First-principles data

Task: estimate the DFT (r2SCAN) result for LaCo2Ga5 in Immm.
Answer: formation enthalpy -0.41 eV atom⁻¹

Task: estimate the DFT (r2SCAN) result for Pt₂NiLiO₆ in C2/m.
Answer: volume 11.5 Å^3/atom

Task: estimate the r2SCAN+U+rVV10 result for the (010) surface plane of ScNi₄Bi₃O₁₂ in P1.
Answer: γ_surf 1.08 J/m²

Task: estimate the r2SCAN+rVV10 result for the (10-1) surface of Cs2TaNiSe4 in C2/c.
Answer: γ_surf 0.23 J/m²

Q: What does DFT (PBEsol) give for MAX-phase InZr₂N?
A: The modulus of elasticity in shear is 86 GPa and the tensile modulus is 216 GPa.

Q: What does DFT (r2SCAN) give for Cu₃Ni₇ in R3̄m (remark: the magnetic order is undecided)?
A: The largest atomic magnetic moment is 0.82 Bohr magnetons, the net magnetization is 0.00 T, the absolute DOS spin polarization at E_F is 0.00 % and the energy change from FM to the most stable non-FM ordering is -1 meV per magnetic atom.
In experiments on Cu0.3Ni0.7 (alloy), the saturation magnetisation is 0.17 T (150 K, 23.4 nm thick film, at 4.5 kOe, polarized neutron reflectometry).

Task: estimate the DFT (r2SCAN) result for Ni₄GeAs in Pnma.
Answer: volume 11.9 Å^3/atom

Task: estimate the the study of adsorption in BEEF-vdW (on RPBE's structures) result for the (001) surface plane of Ni₂CrB₄ in Immm.
Answer: BEEF-vdW ensemble uncertainty in the H adsorption energy 0.13 eV

Task: estimate the DFT (r2SCAN) result for Co₈Pr₃LaP₈ in P4/mmm (remark: 4f levels left out).
Answer: calculated energy band gap 0.00 eV

Task: estimate the r2SCAN+rVV10 result for rock salt LaS in Fm3̄m.
Answer: net magnetic moment μ 0.00 μB per atom

Task: estimate the DFT (r2SCAN) result for TaTiC in P3m1.
Answer: formation enthalpy -0.69 eV atom⁻¹

Task: estimate the r2SCANh result for B20 FeSi.
Answer: calculated minimum direct band gap 0.38 eV, theoretical density 6.26 g/cm³ and energy above the lowest-energy combination of other phases 25 meV atom⁻¹
When it is measured, the smallest direct gap is 0.08 eV (single crystal, 4.2 K, infrared reflectivity and THz spectroscopy) and the density is 6.09 g/cm³ (cubic).

Task: estimate the r2SCAN+rVV10 result for CdRb₂SiTe₄ in I4̄2m.
Answer: theoretical density 4.94 g/cm³, energy above the lowest-energy combination of other phases -24 meV atom⁻¹ and cohesive energy of the solid 2.98 eV atom⁻¹

Task: estimate the DFT (r2SCAN) result for mcbirneyite (V₂Cu₃O₈).
Answer: theoretical density 4.50 g/cm³ and energy above the lowest-energy combination of other phases 7 meV atom⁻¹
In experiments on it, the density is 4.5 g/cm³ (mcbirneyite, calculated from X-ray cell).

Q: What does hybrid DFT (HSE06) give for SnZnCs₂Te₄ in I4̄2m?
A: The calculated energy band gap is 1.63 eV.

Task: estimate the the study of doping limits (r2SCAN, against HSE06's band edges) result for Ga₄CdAs₄S in R3m.
Answer: upper limit of the Fermi level under n-type doping, measured down from the CBM -0.18 eV and VBM-referenced Fermi energy at the hole-doping limit -0.22 eV

Q: What does r2SCAN+rVV10 give for CaCuP in P63/mmc?
A: The net magnetic moment μ is 0.00 μB per atom.

Q: What does r2SCAN+rVV10 give for CuY₂Sb₄ in P4̄m2?
A: The modulus of elasticity in shear is 38 GPa and the tensile modulus is 99 GPa.

Task: estimate the DFT (r2SCAN) result for Pd₃NaB in P6/mmm.
Answer: formation enthalpy -0.34 eV atom⁻¹

Task: estimate the RPBE result for Ga₈Au₃Tb₃ in Immm (remark: +0.69 eV on another face).
Answer: H adsorption energy minus CO adsorption energy (RPBE) 0.39 eV

Q: What does DFT (r2SCAN) give for CoTiSi in Pnma?
A: The theoretical density is 5.80 g/cm³, the energy above the lowest-energy combination of other phases is -39 meV atom⁻¹, the cohesive energy of the solid is 5.46 eV atom⁻¹ and the density of states at the Fermi energy is 0.45 per eV per atom.

Q: What does DFT (PBEsol) give for Pd₁₃Rh₂ in P1̄?
A: The volume is 14.4 Å^3/atom.

Task: estimate the r2SCAN+rVV10 result for MgLu₂S₄ thiospinel.
Answer: modulus of elasticity in shear 28 GPa and tensile modulus 75 GPa

Q: What does the study of doping limits (r2SCAN, against HSE06's band edges) give for HfZnO₃ in R3c?
A: The VBM-referenced Fermi energy at the hole-doping limit is 2.14 eV and the upper limit of the Fermi level under n-type doping, measured down from the CBM is 1.39 eV.

Task: estimate the DFT (r2SCAN) result for SnCu₅Th in Pnma.
Answer: incompressibility 125 GPa

Q: What does DFT (r2SCAN) give for Ti₂BaAs₂O in P4/mmm?
A: The largest atomic magnetic moment is 0.43 Bohr magnetons, the net magnetization is 0.00 T, the absolute DOS spin polarization at E_F is 0.00 % and the energy change from FM to the most stable non-FM ordering is -17 meV per magnetic atom.

Q: What does r2SCAN+rVV10 give for CrNiTe₄ in P2/m?
A: The theoretical density is 6.98 g/cm³, the energy above the lowest-energy combination of other phases is 22 meV atom⁻¹, the cohesive energy of the solid is 3.38 eV atom⁻¹ and the density of states at the Fermi energy is 0.34 per eV per atom.

Task: estimate the DFT (r2SCAN) result for the (10-10) surface of Hf2AlC MAX phase in P63/mmc.
Answer: γ_surf 1.97 J/m²

Task: estimate the a hydrogen-like model (on r2SCAN's band mass) result for a gallium self-interstitial in Ga₃Sr₃SbSi₂O₁₄ in P321 (remark: a hydrogen-like estimate).
Answer: donor CTL below the CB minimum 0.04 eV

Q: What does r2SCAN+rVV10 give for AuTlCl₄ in C2/c?
A: The formation enthalpy is -0.79 eV atom⁻¹.

Q: What does r2SCAN+U give for the (101̄2) surface plane of VCa₂O₃ in P3̄m1?
A: The adsorption energy of atomic hydrogen on a surface anion is 1.18 eV.

Task: estimate the DFT (r2SCAN) result for the (001) surface of Y5Si4 in P21/c.
Answer: γ_surf 1.26 J/m²